DFT results

When tetragonal BiOCl [P4/nmm] is calculated with GGA-PBEsol, the computed smallest direct gap is 2.905 eV. Experiment gives it a smallest direct gap of 3.5 eV (298 K, optical absorption).

When trigonal LaAlO₃ [P3m1] is calculated with GW (G0W0 from PBE), the computed bandgap is 3.1 eV. Experimentally, LaAlO3 (perovskite, R-3c) has a band gap of 5.6 eV.

We ran DFT-LDA on a 2D slab of MoWS₄ and found that its IP is 6.1 eV.

When Ho3ScN4 [Pm-3m] is calculated with GGA-PBEsol (remark: not the ground state), the volume is 13 Å³ per atom.

We ran SevenNet-0 (machine-learned potential) on cubic ScN [Fm-3m] (cell parameters taken from TiN) and found that its isotropic shear modulus μ (Hill approximation) is 135.4 GPa, its Hill Young's modulus EH is 368.9 GPa, its c11 is 774.5 GPa, its c12 is 280.1 GPa, its c44 is 88.42 GPa and its ν_VRH is 0.362.

When tetragonal Pb₂HfZrO₆ [P4mm] (under biaxial strain of -1.6% in the (110) plane) is calculated with r²SCAN, the volume is 14 Å³ per atom.

We ran GGA-PBE on ecandrewsite (ZnTiO₃) and found that its hole effective mass (harmonic mean over directions) is 1.469 m₀.

When tetragonal Sn₂SeTe [P4/mmm] is calculated with rSCAN, the computed bandgap is 0.0 eV.

We ran GGA-PBEsol on NbSn2Te6 [C2/m] (remark: doubtful: the average over energy may be far from the value at the Fermi level itself, and can even change the other way) and found that its density of electronic states g(E) within roughly 0.2 eV on either side of the Fermi level is 0.462 states/eV per atom.

When CaNbO2S [P4/mmm] is calculated with DFT-LDA, the computed bandgap is 0.0 eV.

We ran Stillinger-Weber (force field) on a 2D slab of Mo₃S₄Se₂ (+0.5% in-plane biaxial strain) and found that its lowest zone-center optical phonon frequency (negative if imaginary) is 108.3 cm⁻¹.

We ran HSE on tetragonal ScGaN₂ [P4/mmm] (-2.4% axial strain in the [100] direction) and found that its computed smallest direct gap is 1.408 eV.

We ran EAM (force field) on orthorhombic Fe₅Co₄Ni [Cmmm] (under biaxial strain of +2.4% in the (001) plane) and found that its energy relative to the unstrained structure is 4.787 meV per atom and its mean in-plane stress (negative in compression) is 2.920 GPa.

When BaSrV2O6 [P-6m2] (no spin) is calculated with GGA-PBEsol (remark: doubtful: the cell may not be fully relaxed), the lattice constant a is 5.664 Å, the lattice constant c is 4.624 Å, the ρ is 5.466 g/cm3 and the average nearest-neighbor distance is 2.107 Å.

When Na4RuO4 [I4/m] is calculated with SevenNet-0 (machine-learned potential), the volume is 14 Å³ per atom.

We ran GGA-PBEsol on cubic double perovskite Ba₂YNbO₆ (+1.5% (001) biaxial strain, out-of-plane dimension fixed) (remark: doubtful) and found that its electron band mass is 0.69 m₀.

We ran GGA-PBEsol on orthorhombic Cs₂Pb₂Cl₃Br₃ [Pmmm] and found that its lattice constant a is 5.595 Å, its b-axis lattice constant is 5.900 Å, its lattice constant c is 11.52 Å, its ρ is 4.481 g/cm3 and its average nearest-neighbor distance is 3.087 Å.

When orthorhombic Al₂AsPO₈ [P222] (under biaxial strain of -2.4% in the (100) plane) is calculated with SevenNet-0+D3(BJ) (machine-learned potential), the energy relative to the unstrained structure is 5.685 meV per atom and the mean in-plane stress (negative in compression) is -2.764 GPa.

We ran GGA-PBEsol on rhombohedral NiCu₅Al₂ [R-3m] (under biaxial strain of -1% in the (11-20) plane) and found that its lattice constant c is 19.72 Å, its ρ is 7.652 g/cm3, its average nearest-neighbor distance is 2.444 Å, its shortest Ni–neighbor distance in the first coordination shell is 2.464 Å, its longest Ni–neighbour distance in the first coordination sphere is 2.491 Å and its strain along the (11-20) plane normal is 0.696 %.

We ran SevenNet-l3i5 (machine-learned potential) on tetragonal Sr₂GaTaO₆ [I4/m] and found that its volume is 13 Å³ per atom. Measurements on it find a volume of 12.27 Å³/atom (298 K, diffraction).

When monoclinic Ti₃IrSi₄ [Pm] is calculated with GGA-PBEsol, the enthalpy of formation is -0.7 eV atom⁻¹.

We ran GGA-PBEsol on 2H-GaP (under biaxial strain of +3% in the (11-20) plane) (remark: without LO-TO splitting) and found that its highest Γ-point phonon frequency is 344 cm⁻¹. In experiments on unstrained GaP (F-43m), the highest zone-centre phonon is 366 cm⁻¹ (300 K, infrared reflectivity).

When NbWS3Se [C2/m] is calculated with PBE+D3(BJ) (remark: doubtful), the density of electronic states g(E) within roughly 0.4 eV on either side of the Fermi level is 0.463 states/eV per atom.

When zinc-blende CdS [F-43m] (under biaxial strain of +3% in the (001) plane) is calculated with DFT-LDA, the computed smallest direct gap is 0.972 eV. Measurements on unstrained CdS (sphalerite, F-43m) find a band gap of 2.42 eV (298 K).